First-principles data

Calculations on the (10-10) surface plane of zinc(II) oxide (ZnO) (5.7 Å film) with DFT-PBE yield an ionisation energy of 5.86 eV. Measurements on it find an ionisation energy of 8 eV ((10-10) face).
With DFT-PBE, we obtain for Cd2Mn3O8 (P63mc, hexagonal) a maximum atom-resolved spin moment of 2.772 μ_B.